Computed values

MoCo3NiSi7 (space group Pmm2) by optPBE-vdW => theoretical VBM–CBM gap 0.0 eV
Ni6CuAgGa4 (space group I4/mmm), +3% biaxial strain in the (100) plane by PBEsol => theoretical VBM–CBM gap 0.0 eV
monoclinic RbVOI₄ (space group C2/m) by rev-vdW-DF2 => theoretical VBM–CBM gap 0.0 eV
hexagonal CeBr₃ (cerium bromide) (space group P6₃/m) by HSE06 => theoretical VBM–CBM gap 3.7 eV; vs lab value: CeBr3 (P63/m): optical gap = 3.6 eV (film, lowest absorption peak)